First-principles data

Crystal; Symmetry; System; Method; Remark; Result; expt.
NbGeO₄; Cmmm, orthorhombic; (001) in-plane biaxial strain of +2%; PBEsol; -; "electronic density of states near the Fermi level (within about 0.2 eV) 0.269 states/eV per atom; energy relative to the unstrained structure 10.80 meV atom⁻¹; direction-averaged in-plane stress σ_ip (positive for tension) 8.324 GPa"; -
stannic selenide; Fd3̄m, cubic; constrained to the SnS₂ lattice; HSE06; -; calculated band gap 0.52 eV; unstrained SnSe2 (P-3m1): band gap = 1.23 eV (piezoreflectance and absorption)
BaCo2Si; P63/mmc; -; MACE-MPA-0 (machine-learned potential); -; min. optical phonon freq. at Γ (imag. as negative) 35.26 cm-1; -
SrAg4Zn; P-6m2; -; optB88-vdW; -; enthalpy of formation -0.21 eV/atom; -
zinc tin trioxide; R32, rhombohedral; -; PBEsol; -; volume 11.4 Å³/atom; -
Mn₃WO₈; P2, monoclinic; -; PBEsol; not the ground state; largest on-site spin moment 3.374 μ_B; -
Hf4Ni3Co; Pmmm; -; PET-OMat-S (machine-learned potential); -; enthalpy of formation -0.42 eV/atom; -
PbZn₃Te₄; R3m, rhombohedral; -; HSE06; -; volume 32.8 Å³/atom; -
CoRhAu; P4/nmm, tetragonal; -; MACE-MPA-0 (machine-learned potential); -; bulk modulus B_0 168 GPa; -
HfNbCPb; P3̄m1, trigonal; -; PET-OMAD-S (machine-learned potential); -; "elastic stiffness constant C44 66.63 GPa; polycrystalline Poisson's ratio ν (Hill average) 0.280; longitudinal wave velocity of the polycrystalline aggregate 4.284 km/s; transverse elastic wave velocity in the polycrystal 2.368 km/s; θ_D from elastic constants 306.2 K"; -
Mg₂Au₃Ag₄; C2/m, monoclinic; -; MS-PBEl; -; calculated band gap 0.00 eV; -
ordered Hg₀.₅Cd₀.₅Te; R3m, rhombohedral; -; PET-OMat-S (machine-learned potential); -; volume 36.7 Å³/atom; -